Calculated properties

Zr2Si3O10 [C2] by PBE (remark: doubtful: it relaxed to a cell whose proportions differ from the given one's by over 8%) -> calculated direct gap E_g,dir 5.222 eV
HfZrN2 [P-6m2, No. 187] by PBE -> near-Fermi-level density of states (DOS, window half-width ≈ 0.2 eV) 0.270 states/eV per atom, mean Fermi velocity ⟨v_F⟩ 4.615 10⁵ m/s
wurtzite aluminum antimonide, relaxed from Cmc2_1 by HSEsol -> calculated electronic band gap 1.6 eV; vs experiment: AlSb (F-43m): band gap 1.6 eV
Mo4GaSe8 [F-43m, No. 216] by PBEsol -> net magnetization 0.1 Bohr magnetons per atom
lanthanum lutetium oxide [P3m1, No. 156], (0001) biaxial strain, ε = -1% by PBEsol -> (0001) out-of-plane strain 1.176 %
HfZrTi2O8 [C222] by PET-OMat-S (machine-learned potential) -> V/N 13 A^3/atom
LiErTa [P6_3/mmc, No. 194] by PET-OMat-S (machine-learned potential) -> modulus of rigidity (Hill average) 23.14 GPa, E_Hill 62.16 GPa, single-crystal elastic constant C11 86.20 GPa, single-crystal elastic constant C12 48.51 GPa, single-crystal elastic constant C13 46.70 GPa, single-crystal elastic constant C33 156.7 GPa
CaLaC12 [P4/mmm, No. 123] by rev-vdW-DF2 -> formation enthalpy 1.5 eV/atom